DFT results

## CdAt<sub>3</sub> (space group C2, monoclinic)
HISS results
computed largest energy gap near the Fermi level: 2.609 eV
computed HOMO-LUMO gap: 2.609 eV

## InGaAl2P4 (space group P2221)
PBEsol results
computed largest energy gap near the Fermi level: 1.379 eV
computed HOMO-LUMO gap: 1.379 eV

## TlSbP2S6 (space group P21)
GAM results
computed largest energy gap near the Fermi level: 2.221 eV
computed HOMO-LUMO gap: 2.221 eV
observed: band gap = 2.34 eV (powder, diffuse reflectance)

## TaIrCoAl (space group R3m, rhombohedral), neutral Co-on-Ir antisite (Co<sub>Ir</sub>), 32-atom host supercell
r2SCANh results
computed largest energy gap near the Fermi level: 0.826 eV
computed HOMO-LUMO gap: 0.826 eV
net spin magnetic moment per cell: 0.000 μ_B
largest on-site spin moment: 1.852 μ_B

## rutile TiO2 (space group P42/mnm), La substituting for Ti, 6.25% La
r2SCAN+rVV10 results
computed largest energy gap near the Fermi level: 2.289 eV
computed HOMO-LUMO gap: 0.000 eV
observed: undoped TiO2 (rutile, P42/mnm): band gap = 3.0 eV (direct)

## Sc2MnS4 (space group I41/amd)
HSE06 results
remark: not the ground state
computed largest energy gap near the Fermi level: 1.683 eV
computed HOMO-LUMO gap: 1.683 eV
largest on-site spin moment: 4.380 μ_B
observed: Sc2MnS4 (cubic spinel, Fd-3m): ordered moment = 5.27 μB (single crystal, for Mn, 1.38 K, single-crystal neutron diffraction refinement)

## Sr<sub>3</sub>Ga<sub>3</sub>Ge<sub>2</sub>TaO<sub>14</sub> (space group P321, trigonal)
r2SCAN+D3(BJ)-ATM results
computed largest energy gap near the Fermi level: 4.315 eV
computed HOMO-LUMO gap: 4.315 eV

## Mg<sub>2</sub>AgGaSe<sub>4</sub> (space group I-42m, tetragonal)
HSE06 results
computed largest energy gap near the Fermi level: 2.526 eV
computed HOMO-LUMO gap: 2.526 eV

## ordered Mg<sub>0.25</sub>Cd<sub>0.75</sub>Se (space group P3m1, trigonal), Cl substitutional on Se (Cl<sub>Se</sub>) (site 1 of 4), 1 of 16 replaced
HSE06 results
computed largest energy gap near the Fermi level: 1.646 eV
computed HOMO-LUMO gap: 0.000 eV

## YScInN<sub>3</sub> (space group C2, monoclinic), Ti substitutional on In (Ti<sub>In</sub>) (site 1 of 2), 1 of 6 replaced
HSE06 results
computed largest energy gap near the Fermi level: 2.046 eV
computed HOMO-LUMO gap: 0.000 eV

## K<sub>2</sub>HgGeI<sub>6</sub> (space group R3, rhombohedral), Cd substitutional on Hg (Cd<sub>Hg</sub>), 1 of 4 replaced
HSE06 results
computed largest energy gap near the Fermi level: 2.155 eV
computed HOMO-LUMO gap: 2.155 eV

## Hf<sub>2</sub>N<sub>2</sub>Se (space group P6<sub>3</sub>/mmc, hexagonal)
rSCAN results
computed largest energy gap near the Fermi level: 0.942 eV
computed HOMO-LUMO gap: 0.942 eV

## ZrSn<sub>3</sub>S<sub>8</sub> (space group P3m1, trigonal), Pb substitutional on Sn (Pb<sub>Sn</sub>) (site 3 of 3), Pb doping level: 16.7%
HSE06+D3 results
computed largest energy gap near the Fermi level: 1.380 eV
computed HOMO-LUMO gap: 1.380 eV

## rutile SnO<sub>2</sub> (space group P4<sub>2</sub>/mnm, tetragonal), Co substitutional on Sn (Co<sub>Sn</sub>), 1 of 8 replaced
DD-r2SCANH results
computed largest energy gap near the Fermi level: 2.176 eV
computed HOMO-LUMO gap: 2.176 eV
net spin magnetic moment per cell: 1 μ_B
largest on-site spin moment: 1.244 μ_B
observed: undoped SnO2 (P42/mnm): band gap = 3.6 eV (bulk)

## rhombohedral perovskite LaAlO<sub>3</sub>, Nb substitutional on La (Nb<sub>La</sub>), 1 of 8 replaced
HISS results
remark: doubtful
computed largest energy gap near the Fermi level: 3.202 eV
observed: undoped LaAlO3 (perovskite, R-3c): band gap = 5.6 eV

## ordered Sn<sub>0.5</sub>GeSi<sub>1.5</sub>N<sub>4</sub> (space group Pm, monoclinic), neutral missing Ge atom (v<sub>Ge</sub>) (site 2 of 2), 28-atom host supercell
HSE06 results
remark: doubtful: the moment doesn't fit the electron count, so bands are partly filled on this k-mesh
computed largest energy gap near the Fermi level: 1.984 eV
computed HOMO-LUMO gap: 0.000 eV
net spin magnetic moment per cell: 3 μ_B
largest on-site spin moment: 1.023 μ_B

## chalcopyrite AgAlS<sub>2</sub> (space group I-42d, tetragonal)
DD-PBE0 results
computed largest energy gap near the Fermi level: 3.235 eV
computed HOMO-LUMO gap: 3.235 eV
observed: band gap = 3.13 eV (chalcopyrite)

## rock-salt MgSe, Ni substitutional on Mg (Ni<sub>Mg</sub>), 1 of 27 replaced
PBEsol+U results
computed largest energy gap near the Fermi level: 1.399 eV
computed HOMO-LUMO gap: 1.399 eV
observed: undoped MgSe (zincblende, F-43m): band gap = 4.0 eV

## Cd<sub>5</sub>Zn<sub>2</sub>Se<sub>7</sub> (space group Cm, monoclinic), P substitutional on Se (P<sub>Se</sub>) (site 1 of 7), 1 of 21 replaced
PBEsol results
computed largest energy gap near the Fermi level: 0.365 eV
computed HOMO-LUMO gap: 0.000 eV

## BaCrS<sub>2</sub> (space group P4/nmm, tetragonal)
HSE06 results
computed largest energy gap near the Fermi level: 1.818 eV
computed HOMO-LUMO gap: 1.818 eV
largest on-site spin moment: 3.475 μ_B

## delafossite CuGaO<sub>2</sub>
HSE06 results
computed largest energy gap near the Fermi level: 2.423 eV
computed HOMO-LUMO gap: 2.423 eV
observed: band gap = 2.55 eV (powder, optical absorption)

## AgIn<sub>3</sub>Sb<sub>2</sub>Te<sub>2</sub> (space group P-4m2, tetragonal), neutral Sb-on-Ag antisite (Sb<sub>Ag</sub>), 32-atom host supercell
HSE06 results
computed largest energy gap near the Fermi level: 0.362 eV
computed HOMO-LUMO gap: 0.000 eV

## NaAgTl<sub>2</sub>F<sub>6</sub> (space group R3, rhombohedral)
r2SCAN+D4 results
computed largest energy gap near the Fermi level: 2.535 eV
computed HOMO-LUMO gap: 2.535 eV

## wurtzite ZnSe (space group P6<sub>3</sub>mc, hexagonal), Pt substitutional on Zn (Pt<sub>Zn</sub>), 1 of 18 replaced
RS-DDH results
remark: doubtful
computed largest energy gap near the Fermi level: 1.151 eV
observed: undoped ZnSe (wurtzite, P63mc): band gap = 2.8 eV